{"compound": "wurtzite-derived Zn₃WN₄", "system": "biaxially strained by -2.4% in the (100) plane", "observed": "Zn3WN4 (Pmn21): a = 6.56, b = 5.681, c = 5.324 Å (synchrotron powder XRD, on the paper's own axes)", "method": "GGA-PBEsol", "unit-cell edge length a [Å]": 6.651, "cell length b [Å]": 5.485, "c [Å]": 5.179, "crystal density [g/cm³]": 7.664, "average nearest-neighbour interatomic distance [Å]": 1.918, "distance from tungsten to the closest atom in its first coordination shell [Å]": 1.858}
{"compound": "As2Se3", "space_group": "C2/m", "system": "+1% biaxial strain in the (100) plane", "observed": "As2Se3 (C2/m): a = 13.37, b = 3.73, c = 9.31 Å (powder, diffraction, on the paper's own axes); unstrained As2Se3 (amorphous, glass): density = 4.64 g/cm³", "method": "PBE+D3(BJ)", "unit-cell edge length a [Å]": 13.18, "cell length b [Å]": 3.785, "c [Å]": 9.373, "crystal density [g/cm³]": 5.530, "average nearest-neighbour interatomic distance [Å]": 2.533, "distance from selenium to the closest atom in its first coordination shell [Å]": 2.457}
{"compound": "BaPI", "space_group": "Cc", "method": "GGA-PBEsol", "unit-cell edge length a [Å]": 9.984, "cell length b [Å]": 4.933, "c [Å]": 9.412, "crystal density [g/cm³]": 4.689, "average nearest-neighbour interatomic distance [Å]": 2.851, "lattice parameter β (conventional cell) [°]": 115.6}
{"compound": "AgAu4Pd", "space_group": "P-6m2", "system": "at 3 GPa", "method": "GGA-PBEsol", "unit-cell edge length a [Å]": 4.587, "c [Å]": 5.494, "crystal density [g/cm³]": 16.62, "average nearest-neighbour interatomic distance [Å]": 2.677, "distance from palladium to the closest atom in its first coordination shell [Å]": 2.648, "longest Pd bond length in the first coordination shell [Å]": 2.980}
{"compound": "ScInGa₂O₆", "space_group": "R3", "system": "biaxially strained by +1.6% in the (0001) plane", "method": "GGA-PBEsol", "unit-cell edge length a [Å]": 5.304, "c [Å]": 13.59, "crystal density [g/cm³]": 5.946, "average nearest-neighbour interatomic distance [Å]": 1.985, "distance from scandium to the closest atom in its first coordination shell [Å]": 2.085, "longest Sc bond length in the first coordination shell [Å]": 2.181}
{"compound": "AlGe₂TaO₆", "space_group": "Fm3̄m", "system": "pressurized to 8 GPa", "method": "LDA", "unit-cell edge length a [Å]": 7.497, "crystal density [g/cm³]": 7.080, "average nearest-neighbour interatomic distance [Å]": 1.999, "distance from germanium to the closest atom in its first coordination shell [Å]": 2.651, "longest Ge bond length in the first coordination shell [Å]": 2.651, "relative change in volume ΔV/V0 [%]": -3.435}
{"compound": "chalcopyrite CuInSe2", "space_group": "I-42d", "system": "-1% biaxial strain in the (001) plane", "observed": "unstrained CuInSe2 (chalcopyrite, I-42d): a = 5.78 Å (300 K), density = 5.65 g/cm³", "method": "GGA-PBEsol", "unit-cell edge length a [Å]": 5.710, "c [Å]": 11.76, "crystal density [g/cm³]": 5.826, "average nearest-neighbour interatomic distance [Å]": 2.447, "distance from copper to the closest atom in its first coordination shell [Å]": 2.391, "longest Cu bond length in the first coordination shell [Å]": 2.391}
{"compound": "Cu₂InGaO₄", "space_group": "P3̄m1", "system": "biaxially strained by +2.4% in the (0001) plane", "method": "GGA-PBE", "unit-cell edge length a [Å]": 3.268, "c [Å]": 11.53, "crystal density [g/cm³]": 5.850, "average nearest-neighbour interatomic distance [Å]": 1.930, "distance from oxygen to the closest atom in its first coordination shell [Å]": 1.856, "longest O bond length in the first coordination shell [Å]": 2.107}